Computed values

formula	space group	system	observed	theory	remark	result
rhombohedral InBP2	R3m	biaxial ε_∥ = -3%, (10-10) plane	-	GGA-PBE	-	perpendicular strain ε_⊥ along the (10-10) normal 2.881 %
hexagonal intermetallic MoRu2Co	P-6m2	-	-	GGA-PBEsol	-	product of resistivity and electron mean free path, averaged over directions 5.768 10⁻¹⁶ Ω m²; ρ_0λ within the basal plane 5.583 10⁻¹⁶ Ω m²; c-axis resistivity–mean free path product 6.178 10⁻¹⁶ Ω m²
rutile TaO2	P42/mnm	+0.5% biaxial strain in the (001) plane	-	r²SCAN	-	perpendicular strain ε_⊥ along the (001) normal -0.399 %
orthorhombic HfSi2O6	C222	biaxial ε_∥ = -1.6%, (100) plane	-	PET-OMat-S (machine-learned potential)	-	V/N 17 Å^3/atom
trigonal ordered In0.5Ga0.5As	P3m1	-	-	r2SCAN+rVV10	doubtful: it includes the strain energy of another functional's geometry	formation enthalpy -0.4 eV atom⁻¹
monoclinic Ga6P3AsSb2	Pm	-	-	SevenNet-0 (machine-learned potential)	-	lowest optical-branch frequency at the BZ center (negative for an imaginary mode) 41.03 cm^-1
3R-copper indium oxide	-	biaxial ε_∥ = +0.75%, (11-20) plane	-	GGA-PBEsol	-	lowest optical-branch frequency at the BZ center (negative for an imaginary mode) 125.1 cm^-1
orthorhombic calcium indium oxide (Ca2In2O5)	Ima2	biaxial ε_∥ = +0.5%, (001) plane	-	r²SCAN	-	m_e* 0.34 m_0
CoCuC2	Amm2	-	-	LDA	-	average DOS within approximately ±0.2 eV of the Fermi level 0.750 states/eV per atom; Fermi-surface average of v_F 2.087 10⁵ m/s; degree of spin polarisation around E_F -30.43 %; highest spin magnetic moment among all atomic sites 0.697 μB
cubic barium iron iodide (Ba2FeI6)	Fm-3m	-	-	GGA-PBE	-	net magnetization 0.4 Bohr magnetons per atom
orthorhombic intermetallic SnAl2	Immm	at a pressure of 1 GPa	-	PET-OMAD-S (machine-learned potential)	-	V/N 20 Å^3/atom
trigonal TiSi7C8	P3m1	biaxial ε_∥ = -4.5%, (0001) plane	-	LDA	doubtful: the gap is so narrow that the bands may be inverted	direction-averaged hole mass m_h (harmonic mean) 0.858 m_0
trigonal ordered In0.5Ga0.5P	P3m1	-	-	GFN1-xTB (tight binding)	-	lowest optical-branch frequency at the BZ center (negative for an imaginary mode) 40.59 cm^-1
hexagonal pentaniobium trisilicide	-	biaxial ε_∥ = -2%, (11-20) plane	unstrained Nb5Si3 (hexagonal, P63/mcm): density = 7.05 g/cm³ (stabilized by carbon, nitrogen and boron); unstrained Nb5Si3 (γ, Mn5Si3 type (D88), P63/mcm): a = 7.536, c = 5.248 Å	GGA-PBEsol	-	lattice constant a 7.423 Å; length of lattice vector c 5.117 Å; ρ_calc 7.336 g/cm3; mean distance to the closest neighbouring atom 2.567 Å; minimum first-shell distance around Nb 2.553 Å; maximum first-shell Nb–neighbour separation r_max 3.266 Å
LiNiO2	C2/m	+3% biaxial strain in the (100) plane	-	GGA-PBE	-	average DOS within approximately ±0.2 eV of the Fermi level 0.528 states/eV per atom; Fermi-surface average of v_F 1.633 10⁵ m/s; degree of spin polarisation around E_F 99.98 %; highest spin magnetic moment among all atomic sites 0.758 μB
Co3Sn2S2	R-3m	-3% biaxial strain in the (11-20) plane	unstrained Co3Sn2S2 (R-3m): saturation moment per atom = 0.1412 μB (single crystal, 50 K, saturation magnetisation from M-H loop)	LDA	-	net magnetization 0.1 Bohr magnetons per atom
CsSnClI2	P4/mmm	-	-	GW (G0W0 from PBE)	-	calculated E_gap 1.0 eV
rhombohedral InGaNAs	R3m	-	-	LDA	-	incompressibility 97 GPa
triclinic ScGaGeSiO7	P1	-	-	LDA	-	m_e* 0.46 m_0
Zn2SSe	P-4m2	-	-	WC	doubtful: it includes the strain energy of another functional's geometry	relative energy E_rel (reference: P3m1 structure) -4.25 meV per atom
Sn2Te3S	Cm	+1.5% biaxial strain in the (010) plane	-	LDA	-	average DOS within approximately ±0.4 eV of the Fermi level 0.436 states/eV per atom
D022 TiAl3	I4/mmm	-	-	r²SCAN	-	lowest optical-branch frequency at the BZ center (negative for an imaginary mode) 205.8 cm^-1
Mn2PSbS6	-	sheet, constrained to the Mn2PAsS6 lattice	-	GGA-PBE	doubtful	ionization potential (IP) 4.9 eV
BiSbS3	-	sheet	-	GGA-PBEsol	-	conduction band minimum below the vacuum level 5.3 eV
monoclinic ordered MgSn0.5Ge0.5N2	Pc	-	-	GGA-PBEsol	-	lowest optical-branch frequency at the BZ center (negative for an imaginary mode) 119.8 cm^-1
monoclinic ordered Mg0.5Zn0.5O	C2/m	under uniaxial strain of -1.2% in the [100] direction	-	PBE+D3	doubtful	direction-averaged hole mass m_h (harmonic mean) 0.936 m_0
CuC2N2Te2	-	sheet	-	LDA	-	mean distance to the closest neighbouring atom 1.502 Å; z_max − z_min of the atomic positions 4.519 Å; lattice constant a 3.339 Å; b 11.25 Å
trigonal In2BAs3	P3m1	constrained to the Ga2BAs3 lattice	-	GGA-PBE	-	mean distance to the closest neighbouring atom 2.266 Å; avg. NN distance at the In site (4 neighbors) 2.466 Å
orthorhombic indium aluminum phosphide (InAl2P3)	Pmm2	under uniaxial strain of +1% in the [010] direction	-	r²SCAN	-	strain energy per atom 0.842 meV per atom; uniaxial stress (tension positive) 1.215 GPa
orthorhombic lithium lead hafnium selenide (Li2PbHfSe4)	Pmm2	-	-	GW (G0W0 from PBE)	-	calculated E_gap 1.1 eV
monoclinic intermetallic KYAu2Al2	Cm	-	-	GGA-PBE	-	V/N 23 Å^3/atom
orthorhombic CaTiAsCl	Pmm2	-	-	GGA-PBEsol	doubtful	average DOS within approximately ±0.2 eV of the Fermi level 0.560 states/eV per atom; Fermi-surface average of v_F 2.549 10⁵ m/s; highest spin magnetic moment among all atomic sites 1.218 μB